First-principles data

CuPt-ordered GaAlAs2 in #160 was studied in vdW-DF-C09, where its volume equals 23.3 Å³ per atom.
NbV in #221 was studied in DFT (PBE), where its elastic constant C12 equals 134.7 GPa, its elastic constant C44 equals 10.71 GPa, its Poisson's ratio (Hill average) equals 0.438, its longitudinal speed of sound in a polycrystal equals 5.184 km/s, its transverse speed of sound in a polycrystal equals 1.725 km/s and its elastic Debye temperature equals 232.4 K. When Nb0.5V0.5 (alloy, Im-3m) is measured, the Debye temperature is 305 K (calorimetric). When NbV (alloy, Im-3m) is measured, the Poisson's ratio is 0.381 (Hill average of constants from in-situ neutron diffraction).
Within r2SCAN meta-GGA, CsSnBrI2 perovskite in #123 (biaxially strained by +1.5% in the (001) plane) is found to have a lattice constant a of 6.357 Å, a lattice constant c of 5.795 Å, a density of 4.150 g/cm³, a mean distance to the nearest neighbour of 3.291 Å, a shortest distance from I to its first shell of neighbours of 3.179 Å and a longest distance from I to its first shell of neighbours of 3.179 Å.
A nanosheet of gallium telluride (strained +1.5% along both in-plane axes) was studied in HSE06@PBE, where its ionization energy equals 5.60 eV.
Within DFT (PBE), Ti2NbTaSi4 in #47 is found to have a density of 6.519 g/cm³, a mean distance to the nearest neighbour of 2.581 Å, a lattice constant a of 3.578 Å, a lattice constant b of 4.553 Å, a lattice constant c of 7.535 Å and a mean distance from the Ta site to its 12 nearest neighbours of 2.838 Å.
Within DFT-LDA, a sheet of PdSeO3 (+1.5% biaxial strain in its plane) is found to have an electron affinity of 4.44 eV.
Within DFT (PBEsol), Ge5SiN8 in #166 (biaxially strained by +3% in the (0001) plane) is found to have a lattice constant a of 5.937 Å, a lattice constant c of 13.98 Å, a density of 5.874 g/cm³, a mean distance to the nearest neighbour of 1.938 Å, a shortest distance from Ge to its first shell of neighbours of 1.872 Å and a longest distance from Ge to its first shell of neighbours of 2.016 Å.
SiC in P63/mmc was studied in PBEsol+D3, where its density of states within about 0.2 eV of the Fermi level equals 0.106 states/eV per atom.
A sheet of Bi2Te3 was studied in DFT (PBEsol), where its theoretical band gap equals 1.04 eV.
Within DFT (PBEsol), Ag2Ni3Sn2 in C2/m is found to have a volume of 16.7 Å³ per atom.
Within DFT-LDA, AlBNP in #187 is found to have a formation energy of -0.54 eV per atom.
Within DFT (PBEsol), MnP-type nickel germanide (under biaxial strain of -2.4% in the (100) plane, other dimensions fixed) is found to have a theoretical band gap of 0.00 eV.